[r²SCAN] ordered In0.2Al0.8As0.8Sb0.2 (space group I-4m2), at 2 GPa: volume = 24.5 Å3/atom
[HSE06] Al7Sb5As2 (space group R3m), at 3 GPa: volume = 26.2 Å3/atom
[AM05] TiNb3C2P2 (space group P3m1): volume = 13.1 Å3/atom
[TPSS] NaBaPbNbO6 (space group F-43m): volume = 14.5 Å3/atom
[EAM (force field)] ordered Mo0.125W0.875 (space group P4/mmm): volume = 15.9 Å3/atom
[GGA-PBEsol] Ta2MnCuPt12 (space group I4/mmm): volume = 14.9 Å3/atom
[BEEF-vdW] HfTa3 (space group Fm-3m): volume = 19.2 Å3/atom
[GGA-PBEsol] FeCo8 (space group I4/mmm), -2% uniaxial strain along [110]: volume = 10.5 Å3/atom
[r²SCAN] ordered KTe0.75Se0.25 (space group Pm): volume = 34.6 Å3/atom
[r²SCAN] LaCuSb2O7Cl (space group P4/mmm), at 6 GPa: volume = 14.2 Å3/atom
[SevenNet-l3i5 (machine-learned potential)] Sc3SnN2 (space group P6_3/mmc): volume = 15.6 Å3/atom
[GGA-PBEsol] Ni3Al5 (space group C2/m), +1.5% biaxial strain in the (001) plane: volume = 13.3 Å3/atom
[r²SCAN] Sr5PbTe6 (space group P-31m): volume = 37.8 Å3/atom
[HSE06+D3] C3H12GaN (space group R3m), at 2 GPa: volume = 8.1 Å3/atom; vs expt.: C3H12GaN (R3m) at ambient pressure: volume = 9.78 Å³/atom (150 K, diffraction)
[MACE-MPA-0 (machine-learned potential)] ZnNbVO6 (space group Cm): volume = 12.4 Å3/atom
[GGA-PBEsol] ilmenite-type CdSnO3, +1.2% uniaxial strain along [1-100]: volume = 13.0 Å3/atom
[SCAN] MgIrRhAl (space group F-43m), +1% biaxial strain in the (001) plane: volume = 13.7 Å3/atom
[r²SCAN] Mn2RuC6N6 (space group P-31m): volume = 14.1 Å3/atom
[r²SCAN] La2MoO6 (space group I-42m): volume = 16.5 Å3/atom; vs expt.: volume = 14.85 Å³/atom (diffraction)
[r²SCAN] PtCo5Al6 (space group Cmmm): volume = 11.9 Å3/atom
[GGA-PBEsol] Ta2Mo4C3 (space group Cm): volume = 12.7 Å3/atom
[GGA-PBEsol] ZrIr2SiGe (space group I4mm), -1.5% uniaxial strain along [001]: volume = 15.8 Å3/atom
[GGA-PBEsol] Sc3Ag2Hg (space group P4/mmm): volume = 19.8 Å3/atom
[HSE06] NbMnIrAl (space group F-43m): volume = 14.0 Å3/atom
[SevenNet-0 (machine-learned potential)] Y3PdNiCuAl3 (space group P-6): volume = 19.3 Å3/atom
[GGA-PBEsol] InMnGaF6 (space group P312): volume = 16.2 Å3/atom
[GGA-PBEsol] Pb2BeSnTe4 (space group P2/m): volume = 29.0 Å3/atom
[PET-OMAD-S (machine-learned potential)] SnS (space group Pm-3m): volume = 21.0 Å3/atom; vs expt.: SnS (Pnma): volume = 24.19 Å³/atom (diffraction)
[HSE06+D3] Zr2TiS2Se4 (space group P3m1): volume = 23.9 Å3/atom
[r²SCAN] LaPdZn (space group Pnma), +2% uniaxial strain along [001]: volume = 21.6 Å3/atom
[PET-MAD-S 1.6 (machine-learned potential)] Ba3SrNb2O9 (space group P-3m1): volume = 15.7 Å3/atom; vs expt.: Ba3SrNb2O9 (P63/mmc): volume = 16.33 Å³/atom (diffraction)
[GGA-PBEsol] NbWMn4 (space group P-3m1), +3% biaxial strain in the (0001) plane: volume = 12.8 Å3/atom